Computed values

HfMnAu4 [P4/mmm, No. 123], at 16 gigapascals by vdW-DF => calculated band gap 0.00 eV
Mg2Zn3S2Te3 [R3m, No. 160] by r2SCANh+SOC => calculated band gap 1.39 eV
SnHfSi2O8 [P2/m] by HSE06 => calculated band gap 3.85 eV
Cs2Li2MgZnS4 [C222] by r2SCAN+D4 => calculated band gap 3.58 eV
Cu2HgSiSeTe3 [Cm, No. 8] by HSE06 => calculated band gap 0.79 eV
Ag2Au [I4/mmm, No. 139], ε_biax = +1% in the (001) plane by HSEsol+SOC => calculated band gap 0.00 eV
PbGe2Te3 [Cm, No. 8], ε_biax = +1% in the (001) plane by LDA => calculated band gap 0.41 eV
CaPt3B [P4mm, No. 99], fixed LaPt3B cell by HSE06 => calculated band gap 0.00 eV
ZrTiSi2O8 [Immm, No. 71], fixed ZrTiGe2O8 cell by GW (G0W0 from PBE) => calculated band gap 2.87 eV
CuAsSe [Pnma] by LDA => calculated band gap 0.00 eV
GaAl2N3 [I4/mmm], at 20 GPa by HSE06 => calculated band gap 4.63 eV [experiment: GaAl2N3 (alloy, P63mc): band gap = 4.87 eV (film, optical transmittance and reflectance)]
BaIn2 [Imma, No. 74], ε_biax = +1.5% in the (001) plane by LDA => calculated band gap 0.00 eV